Task: estimate the PBEsol+D3(BJ) result for orthorhombic ordered Rb0.5K0.5CO (Cmcm).
Answer: electron effective mass 0.64 electron masses

Task: estimate the r2SCAN+rVV10 result for trigonal Mo3VSe3Te5 (P3m1).
Answer: density of states within about 0.4 eV of the Fermi level 0.129 states/eV per atom, spin polarisation near the Fermi level 21.47 % and largest spin moment on one atom 1.181 μB

Q: What does r2SCAN+rVV10 give for trigonal Fe6SiC2F6 (P-31m)?
A: The density of states within about 0.4 eV of the Fermi level is 0.451 states/eV per atom, the spin polarisation near the Fermi level is -38.76 % and the largest spin moment on one atom is 3.247 μB.

Q: What does r2SCAN give for AsVO4 (I41/a)?
A: The calculated smallest direct gap is 1.583 eV.

Q: What does BEEF-vdW give for monoclinic TiTa2SnSe8 (P2/m) (remark: doubtful: it includes the strain energy of another functional's geometry)?
A: The formation energy is -0.71 eV per atom.

Q: What does r2SCAN give for monoclinic CsTaCl6 (C2/m)?
A: The volume is 33.2 Å³ per atom.

Q: What does r2SCAN give for Fe3GaCd2 (P4/mmm)?
A: The bulk modulus is 114 GPa.

Task: estimate the r2SCAN result for orthorhombic InCo2AsP (Fmm2).
Answer: density of states within about 0.2 eV of the Fermi level 0.622 states/eV per atom

Q: What does HSE06+D3 give for monoclinic AsNS2F6 (C2/m) (at 8 gigapascals)?
A: The lattice constant a is 8.884 Å, the lattice constant b is 5.551 Å, the lattice constant c is 5.109 Å, the density is 3.520 g/cm³, the mean distance to the nearest neighbour is 1.651 Å and the change in volume is -23.39 %.
As measured, AsNS2F6 (C2/m) has a = 9.554, b = 6.597, c = 5.302 Å (single crystal, 293 K, single-crystal X-ray diffraction, on the paper's own axes). As measured, AsNS2F6 (monoclinic, C2/m) at ambient pressure has a density of 2.66 g/cm³ (single crystal, 293 K, X-ray density, X-ray diffraction).

Task: estimate the AFQMC result for rhombohedral ZnAlSbSe (R3m).
Answer: cohesive energy 3.156 eV/atom

Task: estimate the PET-OMAD-S (machine-learned potential) result for tetragonal YAu4Hg2 (I4/mmm).
Answer: shear modulus (Hill average) 18.82 GPa, Young's modulus (Hill average) 53.52 GPa, elastic constant C11 152.6 GPa, elastic constant C12 97.34 GPa, elastic constant C13 86.37 GPa and elastic constant C33 189.9 GPa

Q: What does r2SCAN give for delta-K3AlF6 (-1% (001) biaxial strain)?
A: The energy relative to the unstrained cell is 1.756 meV/atom and the mean in-plane stress, positive in tension is -1.311 GPa.